Simulation summary

rhombohedral barium metatitanate, (0001) biaxial strain, ε = -3% by WC -> mean electron effective mass 0.68 m_e; vs measured: unstrained BaTiO3 (P4mm): electron mass = 6.5 m_e
molybdenum mononitride [P6_3/mmc, No. 194], (0001) biaxial strain, ε = +2% by MACE-MPA-0 (machine-learned potential) -> volume 10 Å³/atom; vs measured: unstrained MoN (P63mc): volume = 10.01 Å³/atom (diffraction)
TaWMo4P6 [Pmm2, No. 25] by LAK -> density of states within about 0.4 eV of the Fermi level 0.372 states/eV per atom
CdZnGe4O10 [Amm2], -1.6% biaxial strain in the (001) plane by r2SCAN meta-GGA -> mean electron effective mass 0.24 m_e
GaAl2NAs2 [P3m1] by PET-MAD-S 1.6 (machine-learned potential) -> formation energy -0.4 eV/atom
TiCoAgAl [P4mm, No. 99] by DFT (PBE) -> density of states within about 0.2 eV of the Fermi level 0.919 states/eV per atom, shear modulus (Hill average) 49.28 GPa, Young's modulus (Hill average) 131.0 GPa, elastic constant C11 174.4 GPa, elastic constant C12 106.7 GPa, elastic constant C13 108.1 GPa
FeNi2 [I4/mmm, No. 139] by DFT (PBEsol) -> elastic constant C12 72.20 GPa, elastic constant C13 176.0 GPa, elastic constant C33 319.1 GPa, elastic constant C44 146.0 GPa, largest spin moment on one atom 2.539 μB
In3GaTeSe3 [P3m1], +2.4% biaxial strain in the (0001) plane by DFT-LDA -> calculated band gap 0.0 eV
caesium hydrogen sulphate [P2_1/c, No. 14], uniaxially strained by -2.4% along [100], zero transverse strain by HSE06@PBE -> calculated band gap 7.6 eV
La3Si7 [Cmmm, No. 65], fixed La3Ge7 cell by DFT (PBEsol) -> calculated band gap 0.0 eV
BaPbZr2O6 [Amm2, No. 38], under an applied pressure of 3 GPa by DFT (PBE) -> calculated smallest direct gap 3.824 eV
cubic barium zirconium oxide, (001) biaxial strain, ε = -1.5% by AM05 -> mean electron effective mass 0.46 m_e
zinc blende indium mononitride by r²SCAN+D4 -> volume 16 Å³/atom; vs measured: InN (P63mc): volume = 15.39 Å³/atom (diffraction)
PrFe2GaP [I4mm] by DFT-LDA (remark: doubtful) -> formation energy -0.8 eV/atom
MgSn3O4 [P4mm, No. 99], under an applied pressure of 2 GPa by PBE+D3(BJ) -> volume 16 Å³/atom
Ta5NbN6 [Pmm2, No. 25] by DFT (PBEsol) -> density of states within about 0.4 eV of the Fermi level 0.083 states/eV per atom